Computed values

Experimentally, Bi2O2Se (I4/mmm) has a formation enthalpy of -437.7 kJ/mol (298 K, temperature dependence of measured decomposition pressure). When bismuth oxyselenide (I4/mmm, no. 139) is calculated with LDA (remark: doubtful: it includes the strain energy of another functional's geometry), the enthalpy of formation is -1.15 eV per atom.